DFT results

Compound, Symmetry, System, Theory, Remark, Result, experiment
AsNbPTa, "Pmm2, No. 25", -, r²SCAN, -, a-axis lattice constant 3.385 Å; b lattice parameter 3.394 Å; c-axis length 11.60 Å; ρ_calc 9.467 g cm⁻³; avg. NN distance r_NN 2.562 Å; shortest center-to-vertex distance in the Ta coordination polyhedron 2.524 Å, -
Ni2AlSi2, P-3m1, -, r²SCAN, -, ρ_calc 5.324 g cm⁻³; avg. NN distance r_NN 2.280 Å; a-axis lattice constant 3.936 Å; c-axis length 4.663 Å; average Ni-site bond length (11 nearest neighbors) 2.502 Å, -
AuLaOS, "Cmme, No. 67", -, WC, -, bulk modulus B 89 GPa, -
MgSe2Te2Zn3, "P3m1, No. 156", (0001)-plane biaxial strain: -3.6%, HSE, -, volume per atom 25.7 A^3/atom, -
AlCoNi2, "R-3m, No. 166", -, GGA-PBEsol, -, minimum optical phonon frequency ω_min at the Γ point (imaginary modes negative) 111.9 cm-1, -
La2MgY, "P4mm, No. 99", (001)-plane biaxial strain: -0.8%, MACE-MPA-0 (machine-learned potential), -, minimum optical phonon frequency ω_min at the Γ point (imaginary modes negative) 61.88 cm-1, -
AsMnV, "P4/nmm, No. 129", -, PBEsol+SOC, -, electronic density of states near the Fermi level (within about 0.4 eV) 0.660 states/eV per atom; maximum spin magnetic moment on a single atom 3.358 Bohr magnetons; largest orbital moment magnitude on any atom 0.021 Bohr magnetons, -
Ir2TaV, "I-4m2, No. 119", -, PBEsol+DMFT, -, highest long-lived on-site d-electron moment in the paramagnetic (PM) phase 0.428 Bohr magnetons; maximum short-time (τ = 0) d-shell moment 1.887 Bohr magnetons; quasiparticle mass enhancement 1.262, -
As6Ga5In3P2, "R3m, No. 160", -, r²SCANh, -, calculated VBM–CBM gap 0.81 eV, -
CaCd3La2, "P4/mmm, No. 123", -, SevenNet-0 (machine-learned potential), without LO-TO splitting, highest-frequency Γ mode without LO–TO splitting 129 cm-1, -
AgNi4Sb, "C2/m, No. 12", -, AM05, -, calculated VBM–CBM gap 0.00 eV, -
AgCdHfPd, "F-43m, No. 216", -, r²SCAN, -, electronic density of states near the Fermi level (within about 0.2 eV) 0.594 states/eV per atom; Fermi velocity averaged over the Fermi surface 5.006 10⁵ m/s, -
Li2AuH5, I4mm, -, HSE, -, volume per atom 9.6 A^3/atom, -
O2PdRh delafossite, -, -3% [11-20] uniaxial strain, PET-OMat-S (machine-learned potential), without LO-TO splitting, highest-frequency Γ mode without LO–TO splitting 638 cm-1, "unstrained O2PdRh (delafossite, R-3m): highest zone-centre phonon = 664 cm⁻¹ (A1g, highest of Raman-active modes only, Raman scattering)"
AlInNi, "F-43m, No. 216", -, MS2, doubtful: it includes the strain energy of another functional's geometry, ΔE_mix vs. Fm-3m NiIn2 and Fm-3m NiAl2 58.21 meV per atom, -
AlO3PSr3, "P6_3/mmc, No. 194", -, GGA-PBEsol, -, minimum optical phonon frequency ω_min at the Γ point (imaginary modes negative) -142.5 cm-1, -
GeSSc2, "I-42d, No. 122", -, r²SCAN, -, minimum optical phonon frequency ω_min at the Γ point (imaginary modes negative) 53.26 cm-1, -
CuAu-ordered CuInS2, -, -, rSCAN, -, average electron effective mass 0.07 m₀, CuInS2 (I-42d): electron mass = 0.16 m_e
Co4MnSc, "F-43m, No. 216", fixed YMnCo4 cell, PBEsol+DMFT, -, highest long-lived on-site d-electron moment in the paramagnetic (PM) phase 3.794 Bohr magnetons; maximum short-time (τ = 0) d-shell moment 3.901 Bohr magnetons, -
Ag2SnTe4Zn, "I-4, No. 82", "+2.25% equibiaxial strain in (001), other strain components zero", LDA, without LO-TO splitting, highest-frequency Γ mode without LO–TO splitting 170 cm-1, -
AsCuLi2S4, "I-42m, No. 121", -, r²SCAN, -, directional harmonic mean hole mass ⟨1/m_h*⟩⁻¹ 1.197 m₀, -
AsBa2NSr, "P4/mmm, No. 123", -, LDA, -, volume per atom 28.3 A^3/atom, -
PdSn3Y2, "Cm, No. 8", -, AM05, doubtful: it includes the strain energy of another functional's geometry, enthalpy of formation -0.74 eV/atom, -
InGa2PAs2, I-4m2, -, GGA-PBEsol, without LO-TO splitting, highest-frequency Γ mode without LO–TO splitting 334 cm-1, -
wurtzite CdSe, -, +0.75% [11-20] uniaxial strain, MS-B86bl, -, volume per atom 29.6 A^3/atom, unstrained CdSe (P63mc): volume = 28.05 Å³/atom (diffraction)
body-centered tetragonal In, -, +0.8% [110] uniaxial strain, r²SCAN, -, electron-phonon interaction constant lambda 1.217; electron MFP at 300 K 7.150 nm, "unstrained In (fct, I4/mmm): electron–phonon coupling constant = 0.834 (tunnelling spectroscopy)"
GeLaPRu2, "I4mm, No. 107", (001)-plane biaxial strain: +2%, HSE, -, volume per atom 18.0 A^3/atom, -
C2MoV, "R3m, No. 160", -, SevenNet-0 (machine-learned potential), without LO-TO splitting, highest-frequency Γ mode without LO–TO splitting 630 cm-1, -
As2MgPb2, "C2/m, No. 12", -, AM05, -, electronic density of states near the Fermi level (within about 0.4 eV) 0.248 states/eV per atom, -
As2SSe2, C2/m, -, HSE06+D3(BJ), -, directional harmonic mean hole mass ⟨1/m_h*⟩⁻¹ 0.387 m₀; G_VRH 29.06 GPa; aggregate Young's modulus Y (VRH) 67.82 GPa; Poisson's ratio (Hill) 0.167, -
BaSc2Se6Sr, "Cm, No. 8", -, GGA-PBEsol, -, enthalpy of formation -1.61 eV/atom, -
Ag4GeS5SeSi, "Cm, No. 8", -, r²SCAN, -, volume per atom 22.3 A^3/atom, -